PBEsol run on Ti2Sn intermetallic (P6_3/mmc) finished: volume = 17.6 Å³/atom; vs experiment: volume 17.81 Å³/atom (diffraction)